Simulation summary

When hexagonal CsNiF3 in P63/mmc is calculated with r2SCAN meta-GGA, the calculated density is 4.72 g cm⁻³, the E_compound − E_competing phases is 5 meV atom⁻¹ and the atomization energy per atom is 4.18 eV atom⁻¹. We ran r2SCAN meta-GGA on TcAl in P4/nmm and found that its atomic volume is 14.0 Å³/atom. When monoclinic K3Ni6Ge2P4 in Cm, #8 is calculated with PBEsol, quasi-harmonic to first order, the direction-averaged linear CTE at 300 K from PBEsol is 17.3 ppm/K, the mean linear CTE (300–1000 K, PBEsol) is 18.0 ppm/K and the PBEsol Grüneisen parameter γ at 300 K is 0.92. When orthorhombic Hg3F2 in Cmce, #64 is calculated with HSE06 hybrid DFT, the calculated smallest direct gap is 2.52 eV. We ran r2SCAN meta-GGA on rhombohedral KAl(CO3)2 in R-3, #148 and found that its atomic volume is 11.4 Å³/atom. We ran DFT (PBE) on eta-Ta2N3 in Pnma and found that its calculated density is 13.30 g cm⁻³, its atomization energy per atom is 7.44 eV atom⁻¹ and its N(EF) is 0.30 per eV per atom. In the lab, RbAuO2 (Cmcm) shows a volume of 20.89 Å³/atom (diffraction). We ran r²SCANh on monoclinic RbAuO2 in C2/c, #15 and found that its atomic volume is 22.1 Å³/atom. When LiBiNi2O6 in R3 is calculated with r2SCAN meta-GGA, the ΔHf is -1.18 eV atom⁻¹. As measured, AgInS2 (Pna21) has a band gap of 1.98 eV (300 K, polarized electroreflectance). As measured, AgInS2 (chalcopyrite, I-42d) has a density of 4.97 g/cm³. When AgInS2 in Pna21 is calculated with HSE06 hybrid DFT, the calculated smallest direct gap is 1.65 eV, the calculated density is 4.79 g cm⁻³ and the E_compound − E_competing phases is -64 meV atom⁻¹. We ran DFT (PBE) on cubic Zr3Sb in Pm-3n, #223 and found that its bulk modulus B0 is 105 GPa. We ran r2SCAN meta-GGA on PdPt2CuZn2 in P4/mmm and found that its magnetization M is 0.00 μB/atom. We ran r²SCAN+rVV10 on orthorhombic Sc2BeB2C in Pmm2, #25 and found that its magnetization M is 0.00 μB/atom. When hexagonal TiNb3S6 in P6_322, #182 is calculated with DFT (PBE), the bulk modulus B0 is 91 GPa. When trigonal Al3SbTe6 in P31m, #157 is calculated with r²SCAN+rVV10, the ΔHf is -0.37 eV atom⁻¹. We ran HSE06 with spin-orbit coupling on BaPbSiO3(SeO3) in P1 and found that its CBM Rashba splitting coefficient calculated with HSE06 is 0.23 eV Å, its HSE06 single-axis weight of the spin polarisation at the bottom of the conduction band is 79 %, its overall single-axis fraction of the CBM spin texture (HSE06) is 79 %, its HSE06 VBM valley splitting is 0.000 meV and its difference between the minimum direct gap and the fundamental gap (HSE06+SOC) is 0.28 eV. We ran r2SCAN meta-GGA on trigonal Cs2CeCl6 in P-3m1, #164 and found that its bulk modulus B0 is 14 GPa.